First-principles data

Task: estimate the GW (G₀W₀@r2SCAN) result for RbSrCl3 (R-3).
Answer: calculated smallest direct gap 8.277 eV

Task: estimate the HSE result for CGe10SiSn4 (P1) (-0.75% (001) biaxial strain).
Answer: calculated smallest direct gap 0.201 eV

Task: estimate the HSE result for ZrTiO4 (P-421m) (+1% uniaxial strain along [001]).
Answer: calculated smallest direct gap 4.000 eV and mh* (harmonic average over directions) 2.070 m₀
In experiments on unstrained ZrTiO4 (alloy, Pbcn), the band gap is 3.65 eV (diffuse reflectance at room temperature).

Q: What does TPSSh give for BiCs2I6In (Fm-3m)?
A: The calculated smallest direct gap is 0.980 eV.

Task: estimate the LDA result for PdGeS (Pca21) (-0.75% biaxial strain in the (010) plane).
Answer: calculated smallest direct gap 0.659 eV

Task: estimate the r2SCAN+rVV10 result for I6MgSn2 (C2/m).
Answer: calculated smallest direct gap 2.519 eV

Q: What does vdW-DF-C09 give for Cl2FOP (P2_1/c)?
A: The calculated smallest direct gap is 5.651 eV.

Task: estimate the rev-vdW-DF2 result for B3N2P (Fmm2).
Answer: calculated smallest direct gap 0.521 eV

Q: What does HSE give for Cu2GeSe2Te (Imm2) (remark: doubtful)?
A: The calculated smallest direct gap is 0.605 eV.

Task: estimate the HSE result for AuCNO (Cmcm).
Answer: calculated smallest direct gap 2.083 eV

Task: estimate the B1WC result for C13H6F3I2N (P2_12_12_1).
Answer: calculated smallest direct gap 3.437 eV

Q: What does HSEsol give for AgCuCdSiTe4 (I-4) (+1.6% biaxial strain in the (001) plane)?
A: The calculated smallest direct gap is 0.978 eV.